Computed values

* Sr3Ga2As4 (C2/m), cadmium-on-gallium substitution, 1 in 6: DFT-r2SCAN (remark: doubtful) lattice parameter a 14.23 Å, ΔV_atom/V_atom -2.118 %
* chalcopyrite CuAlSe2, scandium-on-copper substitution, 1 in 8: DFT-r2SCAN lattice parameter a 5.650 Å, unit-cell parameter c 11.12 Å, ⟨d⟩ from the doped site to its 4 NNs 2.626 Å, ΔV_atom/V_atom 2.675 %
* Ti4AuN3 (P6_3/mmc), boron-on-nitrogen substitution (site 2 of 2), 5.56% B: DFT-r2SCAN lattice parameter a 3.010 Å, unit-cell parameter c 23.38 Å, ⟨d⟩ from the doped site to its 6 NNs 2.131 Å, ΔV_atom/V_atom 0.704 %
* Zr3O, (11-20)-oriented slab, about 11 Å thick: DFT-PBEsol lattice parameter a 5.155 Å, lattice constant b 9.673 Å, average nearest-neighbor distance ⟨dNN⟩ 2.219 Å, thickness t measured between outermost atomic centres 9.796 Å
* SrCrNiP2 (I-4m2), cobalt-on-chromium substitution, 1 in 5: DFT-r2SCAN lattice parameter a 3.783 Å, unit-cell parameter c 11.95 Å, ⟨d⟩ from the doped site to its 4 NNs 2.249 Å, ΔV_atom/V_atom -0.729 %
* Ca4Sn2N, (001)-oriented slab, about 7 Å thick (on the ordered crystal's own axes): DFT-PBEsol lattice parameter a 4.831 Å, average nearest-neighbor distance ⟨dNN⟩ 2.604 Å, thickness t measured between outermost atomic centres 4.669 Å
* PbSnSe2 (P-1), bismuth-on-selenium substitution (next to 2 Pb and 4 Sn), 1 in 12: DFT-PBEsol lattice parameter a 4.275 Å, lattice constant b 7.358 Å, unit-cell parameter c 11.35 Å, ⟨d⟩ from the doped site to its 6 NNs 3.072 Å, ΔV_atom/V_atom 1.495 %
* MgCr5Te8 (F-43m): DFT-r2SCAN lattice parameter a 11.54 Å, mass per unit volume 5.637 g/cm3, average nearest-neighbor distance ⟨dNN⟩ 2.730 Å, Te–neighbour distance averaged over the 4 closest atoms 2.753 Å
* KLi2F3 (I4/mmm): DFT-r2SCAN lattice parameter a 3.760 Å, unit-cell parameter c 9.639 Å
* zircon-type LuCrO4: DFT-r2SCAN lattice parameter a 7.002 Å, unit-cell parameter c 6.169 Å [experiment: a = 7.019, c = 6.19 Å (diffraction)]
* wolframite-type GaNbO4: DFT-HSE06 lattice parameter a 4.602 Å, lattice constant b 5.570 Å, unit-cell parameter c 4.940 Å, mass per unit volume 5.944 g/cm3, average nearest-neighbor distance ⟨dNN⟩ 1.913 Å, ∠(a, c) of the conventional cell 90.64 deg
* Ca3Mg2Ag (C2/m): DFT-r2SCAN lattice parameter a 5.449 Å, lattice constant b 16.31 Å, unit-cell parameter c 7.845 Å
* RbKSe5 (Cm): DFT-r2SCAN lattice parameter a 10.81 Å, lattice constant b 8.453 Å, unit-cell parameter c 5.184 Å
* MgHg3S3Se (R3m): DFT-r2SCAN lattice parameter a 4.192 Å, unit-cell parameter c 41.01 Å, mass per unit volume 6.396 g/cm3, average nearest-neighbor distance ⟨dNN⟩ 2.535 Å, minimum distance between any two atoms 2.451 Å
* TiTaRu2 (Cmmm): DFT-r2SCAN lattice parameter a 6.250 Å, lattice constant b 18.63 Å, unit-cell parameter c 3.102 Å
* GdFeO3-type YVO3, barium-on-yttrium substitution, 12.5% Ba: DFT-r2SCAN lattice parameter a 5.598 Å, lattice constant b 7.612 Å, unit-cell parameter c 5.330 Å, ⟨d⟩ from the doped site to its 8 NNs 2.659 Å, ΔV_atom/V_atom 1.181 %
* Sc4GaC2Bi (P-6m2): DFT-r2SCAN lattice parameter a 3.389 Å, unit-cell parameter c 14.49 Å
* TaW5Mo6 (Immm): DFT-r2SCAN lattice parameter a 4.477 Å, lattice constant b 6.336 Å, unit-cell parameter c 13.46 Å, mass per unit volume 14.58 g/cm3, average nearest-neighbor distance ⟨dNN⟩ 2.730 Å, minimum distance between any two atoms 2.723 Å
* wolframite-type ScTaO4, niobium-on-scandium substitution, 1 in 4: DFT-HSE06 lattice parameter a 4.804 Å, lattice constant b 5.708 Å, unit-cell parameter c 5.131 Å, ⟨d⟩ from the doped site to its 6 NNs 2.128 Å, ΔV_atom/V_atom 0.915 %
* Ru4RhAl5 (P4/mmm), cobalt-on-ruthenium substitution (site 1 of 2), 1 in 16: DFT-r2SCAN lattice parameter a 2.973 Å, unit-cell parameter c 14.88 Å, ⟨d⟩ from the doped site to its 8 NNs 2.540 Å, ΔV_atom/V_atom -0.652 %
* Ba2Pt4Ga3Sb (C222), lanthanum-on-barium substitution, 1 in 6: DFT-r2SCAN lattice parameter a 6.438 Å, lattice constant b 6.566 Å, unit-cell parameter c 10.18 Å, ⟨d⟩ from the doped site to its 18 NNs 3.469 Å, ΔV_atom/V_atom -1.038 %
* TiVO4 (Pmc2_1), iron-on-vanadium substitution, 1 in 4: DFT-HSE06 lattice parameter a 3.770 Å, lattice constant b 8.674 Å, unit-cell parameter c 5.944 Å, ⟨d⟩ from the doped site to its 5 NNs 1.928 Å, ΔV_atom/V_atom 1.853 %
* Pt2NiCuAl6 (Cm): DFT-r2SCAN lattice parameter a 12.34 Å, lattice constant b 4.154 Å, unit-cell parameter c 7.231 Å
* corundum-type In2S3, gold-on-indium substitution, 1 in 12: DFT-r2SCAN lattice parameter a 6.539 Å, unit-cell parameter c 17.77 Å, ⟨d⟩ from the doped site to its 6 NNs 2.601 Å, ΔV_atom/V_atom -0.131 %
* Sc2Ni4GaGe3 (P-4m2), cadmium-on-gallium substitution, 1 in 4: DFT-r2SCAN lattice parameter a 3.874 Å, unit-cell parameter c 9.927 Å, ⟨d⟩ from the doped site to its 4 NNs 2.518 Å, ΔV_atom/V_atom 1.161 %
* ScSe (P-6m2), S substituting for Se, 1 in 18: DFT-r2SCAN lattice parameter a 3.659 Å, unit-cell parameter c 3.537 Å, ⟨d⟩ from the doped site to its 6 NNs 2.689 Å, ΔV_atom/V_atom -0.646 %
* ordered Mg0.2Zn0.8Rh (P4/mmm), gallium-on-zinc substitution (site 2 of 2), 1 in 16: DFT-r2SCAN lattice parameter a 3.007 Å, unit-cell parameter c 15.03 Å, ⟨d⟩ from the doped site to its 8 NNs 2.575 Å, ΔV_atom/V_atom 0.020 %
* orthorhombic Cu2GeSe3, bismuth-on-selenium substitution (next to 3 Cu and 1 Ge), 1 in 15: DFT-r2SCAN lattice parameter a 4.012 Å, lattice constant b 11.84 Å, unit-cell parameter c 5.569 Å, ⟨d⟩ from the doped site to its 4 NNs 2.620 Å, ΔV_atom/V_atom 2.194 %
* ordered ZnSe0.5Te0.5 (P-4m2): DFT-r2SCAN lattice parameter a 4.173 Å, unit-cell parameter c 5.872 Å
* Sr2Ag4GaSn3 (C222): DFT-r2SCAN (remark: doubtful: the k-mesh, or the interpolation on it, may be too coarse) lattice parameter a 6.446 Å, lattice constant b 6.480 Å, unit-cell parameter c 11.75 Å
* TaSn2S4Se2 (C2/m): r²SCAN+D3(BJ) lattice parameter a 13.69 Å, lattice constant b 3.592 Å, unit-cell parameter c 8.842 Å
* Mo3S3I (R-3), tellurium-on-iodine substitution, 1 in 4: DFT-r2SCAN lattice parameter a 9.672 Å, unit-cell parameter c 10.56 Å, ⟨d⟩ from the doped site to its 3 NNs 2.739 Å, ΔV_atom/V_atom -1.175 %